Ga/Y co-substituted wurtzite AlN with cation-site fractions of 12.5% Ga and 12.5% Y, σ = 0, single SQS configuration, Al$_{36}$Ga$_6$Y$_6$N$_{48}$ | DFT (LDA) (remark: not checked against measurements) | lattice constant a 3.181 Å | c lattice parameter 5.051 Å
rutile TiO$_2$ with 2 Ti replaced by In and 2 interstitial hydrogen in a supercell of 8 formula units, lowest arrangement found, stress-free, space group Ima2, the ideal rutile cell's axes a ≤ b | DFT (PBEsol) (remark: not checked against measurements) | a 4.723 Å | unit cell parameter b 4.723 Å | unit cell parameter c 3.049 Å | cell volume per formula unit 33.96 Å3 | maximum deviation from 90° of the angles between lattice vectors 3.2 deg
Ta$_2$Si (I4/mcm) | DFT (r2SCAN) | a 6.166 Å | unit-cell parameter c 5.051 Å [experimental value: a = 6.157, c = 5.039 Å (Al2Cu type, tetragonal)]
layered hexagonal (held flat) AlN with Mg on 16.7% of the cation sites and Ta on 8.33% of the cation sites, clamped to the wurtzite phase's (0001) plane at +2% biaxial strain, one quasi-random Al36Mg8Ta4N48 cell | DFT (r2SCAN) (remark: not checked against measurements) | lattice constant a 3.247 Å | c lattice parameter 4.346 Å
layered hexagonal Ga$_{0.75}$Sc$_{0.25}$N alloyed with Lu (4.17% of the cation sublattice), flat layers imposed, σ = 0, single SQS configuration, Ga$_{34}$Sc$_{12}$Lu$_2$N$_{48}$ | DFT (LDA) (remark: not checked against measurements) | lattice constant a 3.412 Å | c lattice parameter 4.525 Å
Ru (Fm$\bar{3}$m) | DFT (PBEsol) | a 3.769 Å
8-formula-unit anatase TiO$_2$ cell containing 2 Dy_Ti and 1 oxygen vacancy (V_O), relaxed to zero stress, lowest-energy configuration sampled, SG P1, axes as in ideal anatase, a ≤ b | r2SCAN+rVV10 (remark: not checked against measurements; the anatase cell is probably only metastable; the anatase cell is partly reconstructed) | a 3.589 Å | unit cell parameter b 3.762 Å | unit cell parameter c 10.633 Å | cell volume per formula unit 35.74 Å3 | maximum deviation from 90° of the angles between lattice vectors 4.1 deg
perovskite SrTiO3 with 4 Ba for Sr in 8 formula units, one quasi-random cell, (001) film at -2% biaxial strain, space group P42mc, pseudocubic axes a ≤ b | DFT (LDA) (remark: not checked against measurements; for one orientation of the dopants) | a 3.823 Å | unit cell parameter b 3.823 Å | unit cell parameter c 4.005 Å | cell volume per formula unit 58.54 Å3 | avg. ∠M–X–M (X = anion linking MX₆ octahedra) 172.5 deg
polar Pca2₁ orthorhombic HfO$_2$, (001) film, biaxial in-plane strain of +2% | DFT (LDA) (remark: not checked against measurements) | lattice constant a 5.286 Å | b-axis lattice parameter 5.077 Å | c lattice parameter 4.934 Å
Ca/Si co-substituted Al$_{0.67}$Sc$_{0.33}$N in the layered hexagonal phase, kept flat, with cation-site fractions of 4.17% and 4.17%, respectively, σ = 0, single SQS configuration, Al$_{28}$Sc$_{16}$Si$_2$Ca$_2$N$_{48}$ | DFT (PBEsol) (remark: not checked against measurements) | lattice constant a 3.467 Å | c lattice parameter 4.268 Å
zinc blende AlN with La on 8.33% of the cation sites, stress-free, one quasi-random Al44La4N48 cell | DFT (r2SCAN) (remark: not checked against measurements) | lattice constant a 4.468 Å
cubic (zinc blende) Al$_{0.83}$Sc$_{0.17}$N with compensating V$_{cation}$ and V_N at 2.08% and 2.08% of their respective sublattices, σ = 0, single SQS configuration, Al$_{39}$Sc$_8$N$_{47}$ | DFT (r2SCAN) | lattice constant a 4.458 Å
A15 Mo3Si (Pm-3n) | RPBE | a 4.9274 Å [experimental value: a = 4.89 Å (cubic)]
polar orthorhombic (Pca21) Hf$_{0.5}$Zr$_{0.5}$O$_2$ with Lu on 3.12% of the cation sites and Ta on 3.12% of the cation sites, σ = 0, single SQS configuration, Hf$_{15}$Zr$_{15}$LuTaO$_{64}$ | DFT (PBEsol) (remark: not checked against measurements) | lattice constant a 5.243 Å | b-axis lattice parameter 5.035 Å | c lattice parameter 5.058 Å
Zr$_3$Al$_3$C$_5$ (P6$_3$/mmc) | DFT (r2SCAN) | a 3.348 Å | unit-cell parameter c 27.644 Å [experimental value: a = 3.347, c = 27.642 Å (powder, X-ray diffraction)]
layered hexagonal AlN alloyed with Er (33.3% of the cation sublattice), flat layers imposed, σ = 0, single SQS configuration, Al$_{32}$Er$_{16}$N$_{48}$ | DFT (LDA) (remark: not checked against measurements) | lattice constant a 3.489 Å | c lattice parameter 4.450 Å